Calculated properties

At the HSE06+BSE level, GaSnAgF6 (P312) shows a lowest direct exciton binding energy of 1.700 eV and a refractive index n at 589 nm with electron-hole interaction of 1.795.

According to mBJ, TiSiC2 (P-4m2) has a hole effective mass (harmonic mean over directions) of 1.408 m_e.

At the r2SCAN level, Nd2O3 (C2/m) shows a mean atomic volume of 15.1 A^3/atom. When Nd2O3 (P321) is measured, the volume is 15.35 Å³/atom (diffraction).

At the PBEsol level, AgCuHgSiTe4 (I-4) (remark: without LO-TO splitting) shows a maximum zone-center phonon frequency (no LO-TO splitting) of 340 cm^-1.

At the HSE06 level, wurtzite InSb (P63mc) (-4.5% biaxial strain in the (0001) plane) shows a mean atomic volume of 32.7 A^3/atom. When unstrained InSb (F-43m) is measured, the volume is 34.12 Å³/atom (diffraction).

According to PBEsol, L10 PtV ((001)-plane biaxial strain: +2%, cell clamped out of plane) has a softest optical mode frequency at q = 0 (negative if unstable) of 161.2 cm^-1.

According to HISS, Cu2GeTe3 (Imm2) has a mean atomic volume of 26.7 A^3/atom.

According to HSE06, AlCuCoIr (F-43m) has a DOS within ~0.2 eV of E_F of 0.296 states/eV per atom, a spin polarisation of the electronic states near the Fermi level of -22.49 %, a G_VRH of 67.24 GPa, a VRH-averaged elastic modulus E of 179.4 GPa, a C11 of 220.8 GPa and a C12 of 160.1 GPa.

At the PET-MAD-S 1.6 (machine-learned potential) level, VLiN2 (I-42d) shows a mean atomic volume of 11.3 A^3/atom.

According to MACE-MPA-0 (machine-learned potential), SnAu2Y2 (Immm) has a softest optical mode frequency at q = 0 (negative if unstable) of 37.16 cm^-1.

According to r2SCAN, SrLi2Na2P2 (R-3m) has a mean atomic volume of 20.9 A^3/atom.

At the HSE06 level, TlCdRhI6 (P312) shows a softest optical mode frequency at q = 0 (negative if unstable) of 14.46 cm^-1.

At the r2SCAN-L level, Ag2Nb3 (I4/mmm) shows a mean atomic volume of 17.9 A^3/atom.

At the optB88-vdW level, Ru2CaGeAs (I4mm) (remark: without LO-TO splitting) shows a maximum zone-center phonon frequency (no LO-TO splitting) of 269 cm^-1.

According to PET-MAD-S 1.6 (machine-learned potential), In2SrBa2P4 (C2/m) has an enthalpy of formation of -1.02 eV/atom.

According to PET-MAD-S 1.6+D3(BJ) (machine-learned potential), β-PbO2 (P42/mnm) ((110)-plane biaxial strain: +1.5%, cell clamped out of plane) has an E(ε) − E(0) of 7.682 meV per atom and an average in-plane stress (tensile positive) of 5.607 GPa.

At the PBEsol+DMFT level, WVZr4N6 (C2/m) (remark: not the ground state) shows a maximum long-time d-shell magnetic moment in the paramagnetic phase of 2.387 μ_B and a maximum equal-time d-shell moment of 2.664 μ_B.

According to rev-vdW-DF2, AuTi3 (I4/mmm) has a mean atomic volume of 16.5 A^3/atom. In the lab, AuTi3 (Pm-3m) shows a volume of 17.83 Å³/atom (diffraction).

According to PBEsol, BeO (F-43m) (+3% biaxial strain in the (001) plane, other dimensions held) has a static dielectric constant ε_0 of 7.7. Experimentally, unstrained BeO (P63mc) has a static permittivity of 6.8 (ceramic, at 1 MHz).

According to LDA, SnTi2PbO6 (Amm2) (biaxially strained by +3.6% in the (001) plane) has an E(ε) − E(0) of 17.19 meV per atom and an average in-plane stress (tensile positive) of 7.018 GPa.

According to RPA@r2SCAN, SrBaNF (R3m) has an enthalpy of formation of -1.92 eV/atom.

According to SevenNet-0 (machine-learned potential), Sn2Ni2CuAg3 (Amm2) has a mean atomic volume of 16.4 A^3/atom.

According to HSE06, AlLa2SrC (P4/mmm) has a DOS within ~0.2 eV of E_F of 0.934 states/eV per atom, a G_VRH of 27.20 GPa, a VRH-averaged elastic modulus E of 68.82 GPa, a C11 of 81.16 GPa, a C12 of 58.37 GPa and a C13 of 18.33 GPa.

At the r2SCAN level, UNa2O4 (I4/mmm) shows a mean atomic volume of 15.6 A^3/atom. Measurements on UNa2O4 (Pccn) find a volume of 14.49 Å³/atom (diffraction).

According to PET-OMat-S (machine-learned potential), IrCoSc8 (P-1) has a mean atomic volume of 21.3 A^3/atom.

According to PBEsol, MgNbIrNi (F-43m) has a DOS within ~0.2 eV of E_F of 0.811 states/eV per atom, a Fermi velocity averaged over the Fermi surface of 3.295 10⁵ m/s, a G_VRH of 46.66 GPa, a VRH-averaged elastic modulus E of 129.5 GPa, a C11 of 212.6 GPa and a C12 of 181.9 GPa.

According to rVV10, InSiS3 (P-31m) (biaxially strained by +1% in the (0001) plane) has an E(ε) − E(0) of 1.887 meV per atom and an average in-plane stress (tensile positive) of 1.373 GPa.

According to HSE06, GaAgY2 (P4/mmm) has a DOS within ~0.2 eV of E_F of 0.504 states/eV per atom and a Fermi velocity averaged over the Fermi surface of 4.751 10⁵ m/s.

At the HISS level, GaIr2TiLa (I-4m2) shows a mean atomic volume of 19.1 A^3/atom.

At the r2SCAN level, Al4Rh3Ru (P4/mmm) (lattice fixed to that of RuCo3Al4) shows a DOS within ~0.2 eV of E_F of 0.176 states/eV per atom.

At the PBEsol level, tetragonal MoSrO4 shows a directionally averaged lattice thermal conductivity κ_L at 300 K of 3.099 W/(m·K), a 300 K lattice thermal conductivity (LTC) transverse to the c axis of 3.281 W/(m·K), a c-axis κ_lat at 300 K of 2.734 W/(m·K) and an isotropic average of the lattice thermal conductivity tensor at 300 K in the absence of isotopic disorder of 3.134 W/(m·K). In experiments on MoSrO4 (I41/a), the thermal conductivity is 4.2 W/(m K) (tetragonal, single crystal, along c, 300 K) and the thermal conductivity is 4.2 W/(m K) (in the basal plane, 300 K).

According to optB88-vdW, L12 TiPt3 (Pm-3m) has a mean atomic volume of 15.4 A^3/atom. As measured, it has a volume of 14.80 Å³/atom (diffraction).